Computed values

- tetragonal HgI (mercurous iodide) (#139), under an applied pressure of 1 GPa: r²SCAN theoretical band gap 1.67 eV; vs expt.: HgI (I4/mmm): band gap 2.37 eV (at 300 K, by optical absorption, on a single crystal)
- TaCo5 (C2/m): PBEsol+SOC net magnetization 0.86 μB/atom
- orthorhombic MnGeSb2O8 (#65): SevenNet-l3i5 (machine-learned potential) (remark: not the ground state) lowest Γ-point phonon frequency excluding acoustic modes (imaginary reported as negative) 121.7 cm-1
- tetragonal Ta2W2Co (#139), in the Ta2W2Ru lattice: r²SCAN bulk modulus K 225 GPa
- cubic Ir7Zn (#225): rMS-RPBEl formation enthalpy -0.01 eV/atom
- orthorhombic Pd2Pt4Ge3 (#38): r2SCAN+rVV10 N(E) within ~0.2 eV of EF 0.220 states/eV per atom
- V2MoGe6 (C222): PET-OMAD-S (machine-learned potential) formation enthalpy -0.26 eV/atom
- hexagonal ZrNi2Cu3 (#191): r²SCAN formation enthalpy -0.18 eV/atom
- HfTaO4 (P-421m): PET-OMat-S (machine-learned potential) Voigt–Reuss–Hill shear modulus 86.69 GPa, VRH-averaged elastic modulus E 230.7 GPa, C11 286.7 GPa, C12 209.6 GPa, C13 174.0 GPa, C33 353.1 GPa
- rhombohedral IrCu4Al2 (#166): r²SCAN (remark: doubtful: it includes the strain energy of another functional's geometry) formation enthalpy -0.17 eV/atom
- tetragonal Sr2ZrO2S2 (#139): DFT-LDA lowest Γ-point phonon frequency excluding acoustic modes (imaginary reported as negative) 84.02 cm-1, mean high-frequency relative permittivity 5.736, orientationally averaged refractive index in the long-wavelength limit 2.395, optical anisotropy Δn (ne − no) 0.132, strong-absorption edge at α = 10 × 10⁴ cm⁻¹ 2.977 eV, reflectance at 589 nm 21.61 %
- cubic Au3AsSe4 (#215): r²SCAN formation enthalpy 0.08 eV/atom
- tetragonal ordered Ga0.6Al0.4As0.4Sb0.6 (#119): GGA-PBEsol lowest Γ-point phonon frequency excluding acoustic modes (imaginary reported as negative) 45.09 cm-1
- monoclinic ordered In0.75Al0.25As (#6), P1 site ordering, fraction of unlike pairs = 42%: GGA-PBEsol energy per atom referenced to the Cm atomic arrangement -2.626 meV/atom
- trigonal Zr3NbAl2C2 (#156): MACE-MPA-0 (machine-learned potential) C44 88.46 GPa, Poisson's ratio (Hill) 0.251, polycrystalline longitudinal sound velocity 6.654 km s⁻¹, polycrystalline transverse sound velocity 3.837 km s⁻¹, ΘD (elastic) 497.2 K
- monoclinic Cu2VSeS3 (#8): r2SCAN+D3(BJ) formation enthalpy -0.58 eV/atom
- Ba2MgUO6 (Fm-3m), +3% biaxial strain in the (111) plane: GGA-PBEsol lowest Γ-point phonon frequency excluding acoustic modes (imaginary reported as negative) -84.81 cm-1, mean high-frequency relative permittivity 4.381, orientationally averaged refractive index in the long-wavelength limit 2.093, optical anisotropy Δn (ne − no) -0.011
- CsCl-type cesium bromide (#221): r²SCAN theoretical direct band gap 5.175 eV; vs expt.: band gap 7.3 eV
- cubic TaB (tantalum monoboride) (#225), in the TaC lattice: PET-OMAD-S (machine-learned potential) Voigt–Reuss–Hill shear modulus 209.1 GPa, VRH-averaged elastic modulus E 518.4 GPa, C11 760.7 GPa, C12 117.3 GPa, C44 155.7 GPa, Poisson's ratio (Hill) 0.240
- tetragonal Ru2Co2Ni (#107): r²SCAN (remark: doubtful) volume 12.0 Å3/atom
- tetragonal ordered Mg0.25Hg0.5Zn0.25Te (#115): GGA-PBEsol bulk modulus K 42 GPa
- UPd2Si2 (I4/mmm), +2.4% biaxial strain in the (001) plane: DFT-LDA net magnetization 0.00 μB/atom
- ZnTe (Pnma): MS-PBEl theoretical band gap 1.42 eV; vs expt.: ZnTe (cubic, F-43m): band gap 2.26 eV (300 K)
- orthorhombic ordered Ta0.5Nb0.5B2 (#47): N12 (remark: doubtful: it includes the strain energy of another functional's geometry) energy per atom referenced to the P6/mmm atomic arrangement -0.561 meV/atom